First-principles data

Na2Ga2GeS6 in Fdd2 by rev-vdW-DF2 → ΔHf -0.85 eV per atom
orthorhombic lanthanum indate by DFT-PBEsol → ΔHf -2.58 eV per atom
tetragonal iron telluride in P4/nmm by DFT (LDA) → ΔHf 0.01 eV per atom
α-cadmium sulfate by DFT-PBE → ΔHf -1.34 eV per atom; vs observed: formation enthalpy -934.3 kJ/mol (rhomb, 298 K)
Hg3 Se4 Tl2 in C2/c by PBE0 → ΔHf -0.36 eV per atom
Ru3 Sn7 in Im3̄m by HSE06+D3 → ΔHf -0.40 eV per atom
PdTe₂ (palladium ditelluride) in P3̄m1 by r²SCAN-L → ΔHf -0.31 eV per atom; vs observed: formation enthalpy -75.75 kJ/mol (298.15 K, solution calorimetry)
IrSi3 in P63mc by r²SCANh → ΔHf 0.07 eV per atom
O11 Pb2 Se2 V2 in P1̄ by HSE06, corrected for spin-orbit coupling → ΔHf -1.52 eV per atom
D024 HfPd3 in P63/mmc by OFR2 → ΔHf -0.89 eV per atom; vs observed: formation enthalpy -354 kJ/mol
Na₂Ti₆O₁₃ (sodium hexatitanate) in C2/m by revTPSS → ΔHf -2.92 eV per atom; vs observed: formation enthalpy -6320 kJ/mol, or -3.12 eV/atom (powder, 298.15 K, hydrofluoric acid solution calorimetry)
marcasite chromium diantimonide by HSE06, corrected for spin-orbit coupling → ΔHf -0.12 eV per atom
spinel cobalt(II,III) oxide by DFT (r2SCAN) → ΔHf -1.36 eV per atom; vs observed: formation enthalpy -866.1 kJ/mol (298 K)
full-Heusler Pd₂MnSn by B3LYP → ΔHf -0.58 eV per atom
As1 Cl1 Hg3 S4 in P6₃mc by r²SCAN+rVV10 → ΔHf -0.34 eV per atom
Ho1 Ni1 Sb1 in F4̄3m by r²SCANh → ΔHf -1.08 eV per atom